Calculated properties

1. Li2NbVS4 (P-6m2): PBEsol+SOC mean electron effective mass 0.88 m_e
2. C10H24Cu2N4O8 (P-1), at 1 GPa: rev-vdW-DF2+U (remark: not the ground state) largest spin moment on one atom 0.608 μB
3. Sr6AsP2At3 (C2/m): r2SCAN lattice constant a 7.948 Å, lattice constant b 13.77 Å, lattice constant c 16.25 Å, density 4.894 g/cm³, mean distance to the nearest neighbour 3.190 Å, β of the conventional cell 99.38 °
4. AgCo2AlTe4 (I-42m): r2SCAN (remark: not the ground state; doubtful: the cell is unstable against strain in DFT) elastic constant C11 16.81 GPa, elastic constant C12 117.7 GPa, elastic constant C13 56.21 GPa, elastic constant C33 73.49 GPa, elastic constant C44 14.78 GPa
5. CoNi3 (P-6m2): r2SCAN density of states within about 0.2 eV of the Fermi level 1.147 states/eV per atom, mean Fermi velocity 3.069 10⁵ m/s, spin polarisation near the Fermi level -75.95 %, largest spin moment on one atom 1.994 μB; vs experiment: CoNi3 (alloy, Fm-3m): ordered moment = 1.9 μB (for Co, neutron diffuse scattering)
6. Ga2Al2NSb3 (C2): r2SCAN (remark: doubtful: the gap is so narrow that the bands may be inverted) mean electron effective mass 0.08 m_e
7. BaLaPSe (R3m): MACE-MPA-0+D3(BJ) (machine-learned potential) formation energy -1.75 eV/atom
8. Ge3TeS3Se2 (P3m1): r2SCAN+D3(BJ) formation energy -0.18 eV/atom
9. CoPtNi6Si8 (Pm), -3% biaxial strain in the (001) plane: LDA density of states within about 0.4 eV of the Fermi level 0.271 states/eV per atom
10. InGaWO6 (P-31c): B3PW91 theoretical smallest direct gap 4.612 eV
11. ZrIrNiSn (R3m), +2.4% uniaxial strain along [11-20]: PET-MAD-S 1.6 (machine-learned potential) energy relative to the unstrained cell 1.868 meV/atom, uniaxial stress, positive in tension 1.762 GPa
12. ordered GeMgS0.5Te1.5 (P4/mmm): r2SCAN formation energy -0.54 eV/atom